orthorhombic GdScO3 (gadolinium scandium oxide) (Pnma, #62)
functional: r2SCAN meta-GGA
maximum local magnetic moment: 6.85 μ_B
magnetisation μ0M: 0.00 T
energy by which FM order is favored over the best competing order: -2 meV per magnetic atom

Fe5Ga2Si (C2/m)
functional: r2SCAN meta-GGA
maximum local magnetic moment: 2.77 μ_B
magnetisation μ0M: 1.50 T
absolute DOS spin polarization at EF: 38 %

monoclinic Ag3CoF6 (P2_1/c, #14)
functional: r2SCAN+U
maximum local magnetic moment: 3.08 μ_B
magnetisation μ0M: 0.00 T
energy by which FM order is favored over the best competing order: -4 meV per magnetic atom

DyCr2Si2C (P4/mmm)
functional: DFT (PBEsol)
remark: 4f moments left out; the magnetic order is undecided
maximum local magnetic moment: 0.43 μ_B
magnetisation μ0M: 0.14 T
absolute DOS spin polarization at EF: 33 %
energy by which FM order is favored over the best competing order: 3 meV per magnetic atom

tetragonal Cu2EuO4 (I4_1/a, #88)
functional: r2SCAN meta-GGA
maximum local magnetic moment: 6.11 μ_B
magnetisation μ0M: 1.03 T
absolute DOS spin polarization at EF: 100 %
energy by which FM order is favored over the best competing order: 11 meV per magnetic atom

monoclinic CoNbTe2 (P2_1/c, #14)
functional: r2SCAN+rVV10
maximum local magnetic moment: 1.24 μ_B
magnetisation μ0M: 0.00 T
absolute DOS spin polarization at EF: 0.00 %
energy by which FM order is favored over the best competing order: -7 meV per magnetic atom

A15 trivanadium silicide
functional: r2SCAN meta-GGA
remark: the magnetic order is undecided
maximum local magnetic moment: 0.18 μ_B
magnetisation μ0M: 0.17 T
absolute DOS spin polarization at EF: 32 %
energy by which FM order is favored over the best competing order: 4 meV per magnetic atom

monoclinic C4Ti2V3 (C2/m, #12)
functional: r2SCAN meta-GGA
maximum local magnetic moment: 0.62 μ_B
magnetisation μ0M: 0.00 T
absolute DOS spin polarization at EF: 0.00 %
energy by which FM order is favored over the best competing order: -18 meV per magnetic atom

hexagonal Al3NiY10 (P6_3/mmc, #194)
functional: r2SCAN meta-GGA
remark: the magnetic order is undecided
maximum local magnetic moment: 0.15 μ_B
magnetisation μ0M: 0.07 T
absolute DOS spin polarization at EF: 9 %

cubic CGa2Ti6 (Fm-3m, #225)
functional: r2SCAN meta-GGA
maximum local magnetic moment: 0.27 μ_B
magnetisation μ0M: 0.26 T
absolute DOS spin polarization at EF: 10 %
energy by which FM order is favored over the best competing order: 9 meV per magnetic atom

orthorhombic Co2MgNi2Y (Imm2, #44)
functional: r2SCAN meta-GGA
maximum local magnetic moment: 1.63 μ_B
magnetisation μ0M: 0.46 T
absolute DOS spin polarization at EF: 14 %
energy by which FM order is favored over the best competing order: 33 meV per magnetic atom

tetragonal BCoPr (P4/nmm, #129)
functional: r2SCAN+rVV10
remark: 4f moments left out; the magnetic order is undecided
maximum local magnetic moment: 0.06 μ_B
magnetisation μ0M: 0.07 T
absolute DOS spin polarization at EF: 5 %

triclinic CuCrO4 (copper chromate) (P-1, #2)
functional: r2SCAN+U
maximum local magnetic moment: 0.71 μ_B
magnetisation μ0M: 0.00 T
energy by which FM order is favored over the best competing order: -2 meV per magnetic atom

orthorhombic CoGaZn (Pmmm, #47)
functional: r2SCAN meta-GGA
maximum local magnetic moment: 1.05 μ_B
magnetisation μ0M: 0.00 T
absolute DOS spin polarization at EF: 0.00 %
energy by which FM order is favored over the best competing order: -36 meV per magnetic atom

monoclinic LaOTe2V (C2/m, #12)
functional: r2SCAN+rVV10
maximum local magnetic moment: 2.17 μ_B
magnetisation μ0M: 0.23 T
absolute DOS spin polarization at EF: 81 %
energy by which FM order is favored over the best competing order: 5 meV per magnetic atom

BaLa2Fe2O7 (I4/mmm)
functional: r2SCAN meta-GGA
maximum local magnetic moment: 3.72 μ_B
magnetisation μ0M: 0.00 T
energy by which FM order is favored over the best competing order: -339 meV per magnetic atom

orthorhombic Cu2FeO4 (Imma, #74)
functional: r2SCAN+U+rVV10
maximum local magnetic moment: 3.98 μ_B
magnetisation μ0M: 0.00 T
energy by which FM order is favored over the best competing order: -36 meV per magnetic atom

KMnI3 (Pnma)
functional: HSE06 hybrid DFT
maximum local magnetic moment: 4.60 μ_B
magnetisation μ0M: 0.00 T
energy by which FM order is favored over the best competing order: -3 meV per magnetic atom

Heusler AlCo2Hf
functional: r2SCAN meta-GGA
maximum local magnetic moment: 1.17 μ_B
magnetisation μ0M: 0.00 T
absolute DOS spin polarization at EF: 0.00 %
energy by which FM order is favored over the best competing order: -37 meV per magnetic atom
expt.: saturation moment per atom 0.205 μB

tetragonal NbO6RuSr2 (I4/m, #87)
functional: r2SCAN meta-GGA
maximum local magnetic moment: 0.63 μ_B
magnetisation μ0M: 0.09 T
absolute DOS spin polarization at EF: 100 %
energy by which FM order is favored over the best competing order: 40 meV per magnetic atom

monoclinic CdCuF4 (P2_1/c, #14)
functional: r2SCAN+U
remark: the magnetic order is undecided
maximum local magnetic moment: 0.81 μ_B
magnetisation μ0M: 0.14 T
energy by which FM order is favored over the best competing order: 0.0 meV per magnetic atom

rhombohedral CoFe3Ga (R-3m, #166)
functional: r2SCAN+rVV10
maximum local magnetic moment: 2.92 μ_B
magnetisation μ0M: 1.83 T
absolute DOS spin polarization at EF: 43 %
energy by which FM order is favored over the best competing order: 89 meV per magnetic atom

monoclinic CFe2Gd2P2 (C2/m, #12)
functional: r2SCAN meta-GGA
maximum local magnetic moment: 6.99 μ_B
magnetisation μ0M: 0.00 T
absolute DOS spin polarization at EF: 0.00 %
energy by which FM order is favored over the best competing order: -43 meV per magnetic atom

tetragonal Al2MnTe4 (I-42m, #121)
functional: r2SCAN+rVV10
maximum local magnetic moment: 4.35 μ_B
magnetisation μ0M: 0.00 T
energy by which FM order is favored over the best competing order: -8 meV per magnetic atom